Computed values

Task: estimate the LDA result for Ruddlesden-Popper barium orthoplumbate (at p = 10 GPa).
Answer: theoretical smallest direct gap 1.975 eV

Task: estimate the LDA result for arsenopyrite (iron arsenic sulfide) ((100) biaxial strain, ε = -3%) (remark: doubtful).
Answer: theoretical smallest direct gap 0.948 eV
As measured, unstrained FeAsS (P21/c) has a band gap of 0.78 eV.

Task: estimate the PBE0@PBE result for In3AlN4 in Pm (+1.5% biaxial strain in the (100) plane, other dimensions held).
Answer: theoretical smallest direct gap 1.883 eV

Task: estimate the HSE06 result for ZrSn2N4 in Pm.
Answer: theoretical smallest direct gap 1.882 eV

Task: estimate the PBE result for wurtzite gallium phosphide.
Answer: theoretical smallest direct gap 1.286 eV
Measurements on GaP (P63mc) find a band gap of 2.19 eV (nanostructure, film, 10 K, photoluminescence excitation).

Task: estimate the HSE06 result for alpha-chromia.
Answer: theoretical smallest direct gap 4.623 eV and largest spin moment on one atom 2.837 μB
In the lab, Cr2O3 (R-3c) shows an ordered moment of 2.8 μB (corundum, for Cr, neutron diffraction). In the lab, Cr2O3 (corundum, R-3c) shows a smallest direct gap of 3.2 eV (film, 300 K, UV-Vis-IR absorption).

Q: What does r2SCAN give for ferroelectric lithium tantalate in R3c (input structure in space group R3c)?
A: The theoretical smallest direct gap is 4.189 eV.
When LiTaO3 (R3c) is measured, the smallest direct gap is 4.9 eV (298 K).

Q: What does HSE03 give for TiSiO4 in Cmmm (on the lattice of SnSiO4)?
A: The theoretical smallest direct gap is 2.256 eV.

Task: estimate the PBE0@PBE result for GaAlO3 in Cm (at p = 20 GPa).
Answer: theoretical smallest direct gap 6.383 eV
Measurements on GaAlO3 (alloy, R-3c) find a band gap of 6.45 eV (film, XPS energy-loss onset).

Q: What does r2SCAN+rVV10 give for In6Se in R-3m (remark: doubtful: the gap is so narrow that the bands may be crossed or inverted)?
A: The theoretical smallest direct gap is 0.170 eV.

Task: estimate the PBE0@PBE result for MgZnSi2N4 in P2_1 (uniaxial [100] strain of +0.8%).
Answer: theoretical smallest direct gap 6.197 eV

Q: What does HSE06@PBE give for HfP2S6 in Fdd2 (-0.5% biaxial strain in the (001) plane)?
A: The theoretical smallest direct gap is 3.484 eV.

Task: estimate the HSE06 result for HfZrTi2O8 in Cmm2 (+1% uniaxial strain along [100], other dimensions held).
Answer: theoretical smallest direct gap 4.008 eV

Q: What does HSE06 give for ZrTiS4 in P-3m1 (shear strain of +1.8% between the [0001] and [1-100] directions) (remark: doubtful: the step to a band edge, which was taken from another method's bands, may not hold here)?
A: The theoretical smallest direct gap is 1.047 eV.

Q: What does HSE06@PBE give for InGaO3 in R32 ((10-10) biaxial strain, ε = -2.25%)?
A: The theoretical smallest direct gap is 3.183 eV.
In the lab, unstrained InGaO3 (β-Ga2O3 type, C2/m) shows a band gap of 3.3 eV (approximate).

Task: estimate the HSEsol result for ScPb2NbO6 in Amm2 ((100) biaxial strain, ε = -2%).
Answer: theoretical smallest direct gap 3.811 eV
In the lab, unstrained ScPb2NbO6 (alloy, Pm-3m) shows a band gap of 3.2 eV (optical absorption edge).

Task: estimate the PBEsol result for Ge3Si11 in Imm2.
Answer: theoretical smallest direct gap 0.365 eV

Q: What does PBE give for ScAlSb2 in P3m1 (at p = 4 GPa)?
A: The theoretical smallest direct gap is 1.108 eV.

Task: estimate the PBE result for Sn2GeSiO8 in Pmmm.
Answer: theoretical smallest direct gap 1.173 eV

Task: estimate the rev-vdW-DF2 result for W4SeTe7 in P3m1.
Answer: theoretical smallest direct gap 0.663 eV

Task: estimate the PBEsol0 result for tetragonal SiS2 in I-42d.
Answer: theoretical smallest direct gap 4.471 eV

Task: estimate the PBEsol result for GeSn5N8 in F-43m.
Answer: theoretical smallest direct gap 0.387 eV

Q: What does PBE0@PBE give for PbZnSSe in P3m1 (uniaxial [1-100] strain of +0.75%) (remark: doubtful: the step to a band edge, which was taken from another method's bands, may not hold here)?
A: The theoretical smallest direct gap is 1.057 eV.

Task: estimate the LDA result for Zn3InAlO6 in R3m ((0001) biaxial strain, ε = -2%).
Answer: theoretical smallest direct gap 1.301 eV